DyPtBi (F-43m), -2.25% biaxial strain in the (001) plane by PET-OMat-S (machine-learned potential) -> energy relative to the unstrained cell 12.76 meV/atom, mean in-plane stress, positive in tension -3.715 GPa
In4Se3S (P3m1) by PBE+D3(BJ) -> bulk modulus 27 GPa
Y₃AlN₄ (R3̄m, rhombohedral), lattice parameters set to Y₃ScN₄ values by SevenNet-0 (machine-learned potential) -> shear modulus (Hill average) 41.32 GPa, Young's modulus (Hill average) 112.5 GPa, elastic constant C11 206.1 GPa, elastic constant C12 118.0 GPa, elastic constant C13 74.57 GPa, elastic constant C33 275.2 GPa
TiO₂ (Fd3̄m, cubic) by DFT-PBEsol -> theoretical smallest direct gap 3.270 eV; vs experimental value: TiO2 (anatase, I41/amd): smallest direct gap 3.5 eV
beta-quartz SiO₂, +3% uniaxial deformation along [0001] by DFT (r2SCAN) -> mean transverse strain -1.238 %
EuPb₃ (P4/mmm, tetragonal), [110]–[001] shear strain: +5.4% by MACE-MPA-0 (machine-learned potential) -> energy relative to the unstrained cell 6.132 meV/atom, shear stress 1.195 GPa
TiTa₂N₃ (I4/mmm, tetragonal) by DFT-PBEsol -> bulk modulus 334 GPa
TiW (Cmmm) by DFT (r2SCAN) -> lowest optical phonon at the zone centre (negative if imaginary) 148.1 cm⁻¹
IrPtSi2 (Pmc21) by PET-OMat-S (machine-learned potential) -> volume 14.9 Å³ per atom
B82 Ni₂In by PW91 -> volume 14.1 Å³ per atom; vs experimental value: volume 12.97 Å³/atom (diffraction)
TiTa₂Nb₂Ru₅ (P4/mmm, tetragonal), (001)-plane biaxial strain: -1.5% by DFT (LDA) -> density of states within about 0.2 eV of the Fermi level 0.859 states/eV per atom
ordered PbSi₀.₅Ge₁.₅ (P3m1, trigonal) by PET-OMat-S (machine-learned potential) (remark: without LO-TO splitting) -> highest zone-center phonon 298 cm⁻¹